Computed values

YTiN2 (R-3m); r²SCAN; width of the hyperbolic range of photon energy 0.00 eV; chroma C* 4; lightness L* 50; redness a* 3; yellowness b* -3; least plasma energy over polarisations 5.14 eV
brownmillerite-type La2Co2O5, temperature: 300; r2SCAN+U (remark: without scattering by spins); lattice thermal conductivity in its best direction at 300 K by the Boltzmann equation in r2SCAN+U 2.41 W/(m K); mean lattice thermal conductivity with one isotope of each element at 300 K by the Boltzmann equation in r2SCAN+U 2.11 W/(m K); lattice thermal conductivity along a at 300 K by the Boltzmann equation in r2SCAN+U 2.10 W/(m K); lattice thermal conductivity along b at 300 K by the Boltzmann equation in r2SCAN+U 1.81 W/(m K); lattice thermal conductivity along c at 300 K by the Boltzmann equation in r2SCAN+U 2.41 W/(m K)
Al1 B2 O6 Sb1 (C2, #5); r²SCAN; quadrupole coupling of ¹²¹Sb 16.68 mm/s
ZnB2O4 (I-4), temperature: 300, mass of: Zn, mass: 9.0; Boltzmann equation in r2SCAN, with Zn's mass set to 9; mean lattice thermal conductivity at 300 K by the Boltzmann equation in r2SCAN, with one element's mass changed 60.38 W/(m K); lattice thermal conductivity in its best direction at 300 K by the Boltzmann equation in r2SCAN, with one element's mass changed 60.47 W/(m K); lattice thermal conductivity in its worst direction at 300 K by the Boltzmann equation in r2SCAN, with one element's mass changed 60.20 W/(m K); ratio of the best direction's lattice thermal conductivity to the worst's at 300 K by the Boltzmann equation in r2SCAN, with one element's mass changed 1.00; mean lattice thermal conductivity with one isotope of each element at 300 K by the Boltzmann equation in r2SCAN, with one element's mass changed 61.46 W/(m K); mean width of the phonons, as a share of their frequency, at 300 K by the Boltzmann equation in r2SCAN, with one element's mass changed 0.55 %
BeSiP2 (I-42d); r2SCAN+rVV10; formation energy -0.45 eV per atom
A15 Mo3Ge; GGA-PBEsol; volume 14.8 Å³ per atom
Ge1 Mg3 Se4 (P4/nmm, #129), (112) face; r2SCAN+rVV10; surface energy 0.47 J/m²
O4 Sr1 Y2 (Pnma, #62); r²SCAN; shear modulus 68 GPa; Young's modulus 173 GPa; vs expt.: shear modulus 64 GPa (polycrystal, 99% dense, ultrasonic pulse-echo), Young's modulus 162 GPa (orthorhombic)
Bi2 Cs4 Mg1 (I4/mcm, #140); r²SCAN; shear modulus 5 GPa; Young's modulus 13 GPa
F2 O12 W5 (Cmmm, #65); r²SCAN; largest atomic moment 0.33 μB; magnetisation 0.00 T; size of the spin polarisation at Fermi level 0.00 %; lead of parallel spins over the best other order -65 meV per magnetic atom
BaLaNb2O3N3 (Pmc21), (210) surface; r²SCAN; surface energy 1.06 J/m²
Ca1 Cu1 Ge1 Li1 S4 (Pc, #7); r²SCAN; hydrostatic piezoelectric coefficient 5.3 pC/N; largest piezoelectric shear coefficient 39.8 pC/N; largest coupling of a shear thickness vibration 19.7 %; sensing figure of a clamped film 10.8 GV/m
Hg1 Te3 Zn2 (Cmc2_1, #36), (110) face; r²SCAN; ionization energy 5.36 eV
Pb1 S8 Sr1 Ti2 Tl4 (P2, #3), (011) face; r2SCAN+rVV10; surface energy 0.39 J/m²
Al1 Ir2 Sc1 (Fm-3m, #225), gap: HSE06, wavelength: 365, period: 100, width: 30, height: 150; Meep, on PBEsol; wire-grid extinction ratio at 365 nm 31.0 dB; wire-grid transmittance at 365 nm 65 %
C1 Hf1 N1 Ta1 (R-3m, #166); r²SCAN; bulk modulus 300 GPa
Cd1 Sb3 Zn2 (P2_1/c, #14), temperature: 600, bands: hse06, carriers: holes, doping: 19; r2SCAN's bands fitted to HSE06's (with spin-orbit coupling); band gap of the bands used, in HSE06 with spin-orbit coupling 0.68 eV
Li2Ca8O9 (P-3m1); r²SCAN; calculated least direct gap 4.58 eV
GaVO4 (Cmcm); r²SCAN; density 4.46 g/cm³; energy above competing phases -16 meV/atom; cohesive energy 5.45 eV/atom
In1 Li1 Mo1 Ru1 (F-43m, #216); HSE; calculated band gap 0.00 eV
La1 O16 Sr7 V4 (P4mm, #99); r²SCAN (remark: the magnetic order is undecided); magnetic moment 0.01 μB per atom
Hf1 Te1 (P-3m1, #164); r2SCAN, intrinsic part, bands filled at 300 K; spin Hall conductivity in r2SCAN -183 ħ/e S/cm; spin Hall conductivity in r2SCAN with the spin along its own flow 164 ħ/e S/cm
Nb1 O5 Ta1 (Cc, #9); r²SCAN; shear modulus 71 GPa; Young's modulus 180 GPa
Al2Si2O7 (C2/c), temperature: 300; r²SCAN; lattice thermal conductivity in its best direction at 300 K by the Boltzmann equation in r2SCAN 24.08 W/(m K); mean lattice thermal conductivity with one isotope of each element at 300 K by the Boltzmann equation in r2SCAN 21.80 W/(m K); share of the heat-carrying phonons' scattering that is by four-phonon collisions at 300 K by the Boltzmann equation in r2SCAN 7.6 %; free path beyond which half of the heat is carried at 300 K by the Boltzmann equation in r2SCAN 144.5 nm; lattice thermal conductivity along a at 300 K by the Boltzmann equation in r2SCAN 21.13 W/(m K); lattice thermal conductivity along b at 300 K by the Boltzmann equation in r2SCAN 20.06 W/(m K)
Ba1 Sn19 Sr3 Zn4 (R3, #146); r2SCAN+rVV10; shear modulus 17 GPa; Young's modulus 46 GPa
N8 Nb1 Y1 Zr6 (Fm-3m, #225); GGA-PBEsol; magnetic moment 0.00 μB per atom
Cr1 Ta1 W1 (Imma, #74); GGA-PBEsol; calculated band gap 0.00 eV
CsRb2TlNd4Te8 (C2/m); r2SCAN+rVV10; formation energy -1.56 eV per atom
Mg1 S3 Zn2 (Imm2, #44); HSE; calculated least direct gap 3.74 eV
NaMg5CdInO8 (P-1); r²SCAN; density 4.99 g/cm³; energy above competing phases 90 meV/atom; cohesive energy 4.64 eV/atom
HfOS (P4/nmm), wavelength: 193; HSE06 with independent particles; absorption coefficient at 193 nm on HSE06's bands 133.43 per μm; electronic permittivity by independent particles on HSE06's bands 7.41
Ni1 O2 Zn1 (R-3m, #166); r2SCAN+U; shear modulus 85 GPa; Young's modulus 225 GPa